Simulation summary

Au2Ti (#139) ((001)-plane biaxial strain: -0.8%) was studied in PBEsol, where its lowest q = 0 optical phonon frequency ν_opt (minus sign if imaginary) equals 123.0 cm-1.
indium(II) telluride (#140) was studied in PBEsol, where its mean atomic volume equals 31 Å³/atom. As measured, InTe (Fm-3m) has a volume of 29.22 Å³/atom (diffraction).
A two-dimensional (2D) nanosheet of tungsten(IV) sulfide was studied in HSE06, where its theoretical direct band gap equals 2.420 eV.
Al2Nb3Ti3C4 (#164) was studied in PBEsol, where its mean atomic volume equals 13 Å³/atom.
cesium manganese triiodide (#194) ((0001)-plane biaxial strain: -2.4%) was studied in r2SCAN, where its net magnetization equals 0.0 μ_B/atom.
NbN (Fm-3m) (at 4.5 GPa) was studied in r2SCAN, where its D(E) averaged from about 0.2 eV below to about 0.2 eV above EF equals 0.491 states/eV per atom.
ordered Hf0.5Zr0.5GeO4 (#82) (pressure: 10 GPa) was studied in PBE, where its lattice parameter along the a axis equals 4.854 Å, its cell parameter along the c axis equals 10.44 Å, its D_calc equals 7.331 g/cm^3, its average distance from each atom to its closest neighbor equals 1.845 Å, its shortest Ge–X distance (X in the first shell) equals 1.788 Å and its longest center-to-vertex distance in the Ge coordination polyhedron equals 1.789 Å.
Within PBEsol, NiCuSrAs2 (#119) ((110)-plane biaxial strain: +1.5%) is found to have a lattice parameter along the a axis of 4.137 Å, a cell parameter along the c axis of 10.48 Å, a D_calc of 6.662 g/cm^3, an average distance from each atom to its closest neighbor of 2.565 Å, a shortest Ni–X distance (X in the first shell) of 2.405 Å and a longest center-to-vertex distance in the Ni coordination polyhedron of 2.405 Å.
SnPbZr2O6 (Pmm2) (+1.5% uniaxial strain along [010]) was studied in SevenNet-l3i5 (machine-learned potential), where its total energy per atom referenced to zero strain equals 1.484 meV/atom and its longitudinal stress in uniaxial tension (+) or compression (−) equals 2.100 GPa.
HgAuPd2 (#225) was studied in r2SCAN, where its D(E) averaged from about 0.2 eV below to about 0.2 eV above EF equals 0.279 states/eV per atom and its average Fermi velocity equals 8.028 10⁵ m/s.
Within PBEsol, ReW2S6O3 (#65) is found to have a mean atomic volume of 22 Å³/atom.
Within PET-MAD-S 1.6+D3(BJ) (machine-learned potential), Ga5InP5As (#156) ([0001] axis strained uniaxially by -1%) is found to have a mean atomic volume of 21 Å³/atom.
Lu2Si2O7 (C2/m) (+3% biaxial strain in the (001) plane) was studied in PBE, where its lattice parameter along the a axis equals 6.966 Å, its cell parameter along the b axis equals 9.135 Å, its cell parameter along the c axis equals 4.625 Å, its D_calc equals 6.002 g/cm^3, its average distance from each atom to its closest neighbor equals 1.752 Å and its shortest Si–X distance (X in the first shell) equals 1.647 Å. Experiment gives Lu2Si2O7 (C2/m) a = 6.762, b = 8.835, c = 4.711 Å (293 K, X-ray diffraction, on the paper's own axes). Experiment gives unstrained Lu2Si2O7 (thortveitite type, monoclinic, C2/m) a density of 6.23 g/cm³.
CuPtCo (#156) was studied in PBE, where its D(E) averaged from about 0.2 eV below to about 0.2 eV above EF equals 0.985 states/eV per atom, its average Fermi velocity equals 3.524 10⁵ m/s, its degree of spin polarisation around EF equals -63.74 % and its maximum spin magnetic moment on a single atom equals 1.799 μ_B.
lanthanum lutetium oxide (#156) ([0001] axis strained uniaxially by -1.6%) was studied in PBE, where its theoretical direct band gap equals 4.425 eV. In experiments on LaLuO3 (Pnma), the optical gap is 5.6 eV (at an unstated temperature, on a single crystal).
Within r2SCAN, BiLiI4 (#74) is found to have a mean atomic volume of 39 Å³/atom.
W5Mo2N7 (P-6m2) was studied in r2SCAN, where its lattice parameter along the a axis equals 2.862 Å, its cell parameter along the c axis equals 20.21 Å, its D_calc equals 14.01 g/cm^3, its average distance from each atom to its closest neighbor equals 2.171 Å, its shortest Mo–X distance (X in the first shell) equals 2.239 Å and its longest center-to-vertex distance in the Mo coordination polyhedron equals 2.249 Å.
VGaHg4O8 (#22) was studied in PBE+D3(BJ), where its mean atomic volume equals 15 Å³/atom.
Within HSE06, ordered Sc0.5Al0.5N (#187) is found to have a theoretical E_gap of 2.9 eV.
Within PBE, Ni2MgP (#62) ([001] axis strained uniaxially by +1%) is found to have a D(E) averaged from about 0.4 eV below to about 0.4 eV above EF of 0.384 states/eV per atom.
Ta2Nb4AsP5 (Cm) (-0.5% uniaxial strain along [001]) was studied in PBE, where its mean atomic volume equals 16 Å³/atom.
ordered NaCl0.75Br0.25 (#47) was studied in LDA, where its effective mass of electrons equals 0.33 mₑ.
ordered Si0.5Ge0.25Sn0.25 (#156) (-4.5% biaxial strain parallel to (0001), zero out-of-plane strain) was studied in rVV10, where its D(E) averaged from about 0.2 eV below to about 0.2 eV above EF equals 0.290 states/eV per atom, its total energy per atom referenced to zero strain equals 46.65 meV/atom and its mean in-plane normal stress in the tension-positive convention equals -7.236 GPa.
Within LDA, W2HfTa2C5 (#12) is found to have a mean atomic volume of 11 Å³/atom.
Within Stillinger-Weber (force field), HgZnS2 (P3m1) (+1.6% uniaxial strain along [0001], other dimensions held) is found to have a lowest q = 0 optical phonon frequency ν_opt (minus sign if imaginary) of 66.17 cm-1.
SnMn3N (#166) ((0001)-plane biaxial strain: +1.6%) was studied in PBE, where its out-of-plane strain ε⊥ for the (0001) orientation equals -0.825 %.
BNT (#146) (pressure: 4 GPa) was studied in LDA (remark: doubtful), where its effective mass of electrons equals 1.15 mₑ.
Within PBE, NiCoFe6 (#123) is found to have a D(E) averaged from about 0.2 eV below to about 0.2 eV above EF of 0.792 states/eV per atom, a degree of spin polarisation around EF of -43.36 % and a maximum spin magnetic moment on a single atom of 2.646 μ_B.
BiCrSrPbSe6 (#216) (lattice parameters set to BaSrCrBiSe6 values) was studied in WC, where its net magnetization equals 0.3 μ_B/atom.
Within MACE-MPA-0 (machine-learned potential), In4Au (#68) is found to have a lowest q = 0 optical phonon frequency ν_opt (minus sign if imaginary) of 32.30 cm-1.
Within MEAM (force field), 6H-carborundum (initial structure: P63mc) is found to have a total energy with respect to the R3m structure of -0.70 meV/atom.
ordered Sr0.5Ca0.5NbO3 (#123) was studied in SevenNet-l3i5 (machine-learned potential), where its lowest q = 0 optical phonon frequency ν_opt (minus sign if imaginary) equals -140.0 cm-1.